Calculated properties

crystal	symmetry	case	method	ΔH$_{f}$ [eV/atom]	experiment
trigonal Sn$_{3}$W$_{4}$S$_{14}$ (tin tungsten sulfide)	No. 149	without spin polarization	HSE06+D3	-0.71	-
cubic Ni$_{3}$P (nickel phosphide)	No. 220	without spin polarization	DFT-r2SCAN	-0.31	Ni3P (I-4): formation enthalpy = -220 kJ/mol, or -0.57 eV/atom
cubic RbGe (rubidium germanide)	No. 218	-	r²SCAN+rVV10	-0.28	-
BaZn3O4	Cmc21	-	DFT-r2SCAN	-1.92	-
trigonal AgBi$_{4}$Te$_{2}$ (silver bismuth telluride)	No. 164	-	r²SCAN+rVV10	-0.11	-
triclinic Gd$_{2}$O$_{7}$Si$_{2}$	No. 2	-	DFT-r2SCAN	-3.44	-
MgBe2N2	P-3m1	-	DFT-r2SCAN	-1.21	-
wurtzite BeS	-	-	DFT-r2SCAN	-1.21	BeS (F-43m): formation enthalpy = -233 kJ/mol (298 K, thermochemical tables)
LiTaWO6	R3	-	DFT-r2SCAN	-2.66	-
BaPbLa2Ga2O8	P2/m	-	DFT-r2SCAN	-2.63	-
monoclinic NaBiO$_{2}$ (sodium bismuth oxide)	No. 15	-	DFT-r2SCAN	-1.48	-
Li2VO3	C2/c	-	r²SCAN+U	-2.48	-